DFT results

According to HSE06, orthorhombic ordered CsI0.75Br0.25 (Pmm2) has an atomic volume of 70.8 Å^3/atom.

At the r2SCAN level, hexagonal Pt2Eu (P63/mmc) shows an atomic volume of 19.5 Å^3/atom. In the lab, Pt2Eu (Fd-3m) shows a volume of 18.59 Å³/atom (diffraction).

At the PBE level, cubic BaN2 (Pa-3) shows an atomic volume of 20.7 Å^3/atom. Experimentally, BaN2 (C2/c) has a volume of 18.39 Å³/atom (295 K, diffraction).

At the r2SCAN level, trigonal Al2Pd2Si (P-3m1) shows an atomic volume of 15.5 Å^3/atom.

At the PBE level, orthorhombic Na2H2O (Pmn21) shows an atomic volume of 14.6 Å^3/atom.

At the HSE06+D3 level, orthorhombic PbO (Pmn21) shows an atomic volume of 18.1 Å^3/atom. As measured, PbO (P4/nmm) has a volume of 19.63 Å³/atom (78 K, diffraction).

According to r2SCAN+rVV10, SOCl2 (P-1) has an atomic volume of 23.1 Å^3/atom.

At the r2SCAN+rVV10 level, monoclinic EuS2O3 (C2/m) shows an atomic volume of 16.6 Å^3/atom.

At the HSE06 level, tetragonal ScLiS2 (I-42d) shows an atomic volume of 22.9 Å^3/atom.

At the r2SCAN level, delafossite NbCuN2 shows an atomic volume of 12.4 Å^3/atom.

At the r2SCAN+rVV10 level, cubic ReLaCs2O6 (Fm-3m) shows an atomic volume of 16.3 Å^3/atom.

According to r2SCAN, EuMgF4 (Cmc21) has an atomic volume of 13.3 Å^3/atom.

According to r2SCAN+rVV10, tetragonal CoSr2O4 (I4/mmm) has an atomic volume of 12.6 Å^3/atom.

At the r2SCAN+U+rVV10 level, orthorhombic MnBr2 (Pna21) shows an atomic volume of 30.9 Å^3/atom.

At the PBE level, tetragonal Ni4TmB4 (P42/n) shows an atomic volume of 10.4 Å^3/atom.

According to PBE, orthorhombic AuFeSeI (I212121) has an atomic volume of 28.7 Å^3/atom.

According to r2SCAN, monoclinic Mn3MgSr2Sb4 (C2) has an atomic volume of 28.8 Å^3/atom.

At the r2SCAN+rVV10 level, NdC4SeF (P1) shows an atomic volume of 14.5 Å^3/atom.

According to r2SCAN, tetragonal Be2Ni4KAs2 (I4/mmm) has an atomic volume of 14.6 Å^3/atom.

According to PBE, orthorhombic IrOsTa3B2 (Amm2) has an atomic volume of 13.2 Å^3/atom.

According to r2SCAN+rVV10, rhombohedral GdKO2 (R-3m) has an atomic volume of 16.4 Å^3/atom.

According to r2SCAN, orthorhombic KNaFeO5P (Pbcn) has an atomic volume of 12.9 Å^3/atom.

According to r2SCAN, monoclinic Fe2Ba3O8 (C2) has an atomic volume of 15.5 Å^3/atom.

At the r2SCANh level, Ba2HgWO6 (Fm-3m) shows an atomic volume of 15.0 Å^3/atom.

At the r2SCAN level, K2Cu3O6 (C2/m) shows an atomic volume of 15.2 Å^3/atom.

According to PBE, orthorhombic GaPdEu (Pnma) has an atomic volume of 21.4 Å^3/atom.

At the r2SCAN level, Gd4W4Os11 (R-3m) shows an atomic volume of 17.0 Å^3/atom.

At the r2SCAN+rVV10 level, hexagonal BiAgSe2 (P63mc) shows an atomic volume of 27.2 Å^3/atom. Experimentally, BiAgSe2 (R-3m) has a volume of 24.77 Å³/atom (diffraction).

According to r2SCAN, Cs2AgCuO2 (C2/m) has an atomic volume of 28.0 Å^3/atom.

At the r2SCAN level, tetragonal InPt2Ce2 (P4/mbm) shows an atomic volume of 23.6 Å^3/atom.

At the HSE06 level, orthorhombic TiZrPb2O6 (Pmm2) shows an atomic volume of 13.9 Å^3/atom.

At the r2SCAN level, rhombohedral Ta4GeB4C (R3m) shows an atomic volume of 11.0 Å^3/atom.